| Crystal | Space group | Theory | Result | experiment |
|---|---|---|---|---|
| RuTc5Sb | P-1, #2 | DFT-r2SCAN | ρ_calc 10.09 g/cc; energy relative to competing phases 100 meV/atom; crystal binding energy relative to isolated atoms 5.71 eV/atom; N(EF) 0.71 per eV per atom | - |
| iron(III) phosphate (FePO4) | P-1, #2 | r2SCAN+U | largest local moment 3.91 μB; μ_0M_s 0.00 T; lowest energy among non-FM spin configurations, referenced to FM -23 meV per magnetic atom | FePO4 (Pnma): ordered moment = 4.15 μB (for Fe, at 2 K, by neutron diffraction, on a powder) |
| B4 magnesium selenide | - | DD-RSH-CAM with spin-orbit coupling | theoretical DD-RSH-CAM direct–fundamental gap difference Eg,dir − Eg 0.00 eV | - |
| PdMn2Cr | Fm-3m, #225 | DFT-r2SCAN | ρ_calc 7.51 g/cc; energy relative to competing phases 41 meV/atom; crystal binding energy relative to isolated atoms 3.74 eV/atom; N(EF) 0.57 per eV per atom | - |